DFT results

When WMo2Si6 (C222) (+3% biaxial strain in the (010) plane) is calculated with r²SCAN, the lattice constant a is 4.723 Å, the lattice constant b is 7.844 Å, the lattice constant c is 6.786 Å, the density is 7.191 g/cm³, the mean distance to the nearest neighbour is 2.601 Å and the shortest distance from Si to its first shell of neighbours is 2.593 Å.

We ran PBEsol on GeS (#160) (-1% uniaxial strain along [0001]) and found that its lattice constant a is 3.769 Å, its lattice constant c is 9.377 Å, its density is 4.522 g/cm³, its mean distance to the nearest neighbour is 2.565 Å, its shortest distance from Ge to its first shell of neighbours is 2.565 Å and its mean transverse strain is 0.221 %. As measured, unstrained GeS (amorphous) has a density of 3.31 g/cm³ (freshly precipitated powder).

When TiPt2Se6 (#164) is calculated with PBE+D3(BJ), the lattice constant a is 3.688 Å, the lattice constant c is 15.66 Å, the density is 8.210 g/cm³, the mean distance to the nearest neighbour is 2.534 Å, the shortest distance from Ti to its first shell of neighbours is 2.589 Å and the longest distance from Ti to its first shell of neighbours is 2.589 Å.

When MnPtGa (#194) is calculated with PBEsol, the lattice constant a is 4.295 Å, the lattice constant c is 5.334 Å, the density is 12.46 g/cm³, the mean distance to the nearest neighbour is 2.542 Å, the shortest distance from Mn to its first shell of neighbours is 2.667 Å and the longest distance from Mn to its first shell of neighbours is 2.816 Å. As measured, it has a = 4.328, c = 5.576 Å (diffraction).

When HfSiTe (#129) (-3% uniaxial strain along [110]) is calculated with PBE+D3(BJ), the lattice constant a is 3.583 Å, the lattice constant c is 9.722 Å, the density is 8.894 g/cm³, the mean distance to the nearest neighbour is 2.703 Å, the shortest distance from Te to its first shell of neighbours is 2.854 Å and the longest distance from Te to its first shell of neighbours is 2.919 Å. In experiments on unstrained HfSiTe (P4/nmm), a = 3.67, c = 9.73 Å and the density is 8.47 g/cm³ (calculated from lattice parameters).

We ran PBE on ordered Sn0.5Ge0.5 (#166) and found that its lattice constant a is 4.390 Å, its lattice constant c is 21.50 Å, its density is 5.311 g/cm³, its mean distance to the nearest neighbour is 2.595 Å, its shortest distance from Ge to its first shell of neighbours is 2.501 Å and its longest distance from Ge to its first shell of neighbours is 2.689 Å.

When AlBP2 (R3m) (at 3 GPa) is calculated with PBEsol, the lattice constant a is 3.469 Å, the lattice constant c is 17.75 Å, the density is 2.686 g/cm³, the mean distance to the nearest neighbour is 2.061 Å and the mean distance from the P site to its 4 nearest neighbours is 2.164 Å.

We ran PBEsol on L11 CoPt (-4.5% uniaxial strain along [0001]) and found that its lattice constant a is 2.698 Å, its lattice constant c is 12.17 Å, its density is 16.50 g/cm³, its mean distance to the nearest neighbour is 2.557 Å, its shortest distance from Pt to its first shell of neighbours is 2.557 Å and its longest distance from Pt to its first shell of neighbours is 2.698 Å. Experiment gives unstrained CoPt (P4/mmm) a density of 15.7 g/cm³ (permanent-magnet alloy, 76.7 wt% Pt).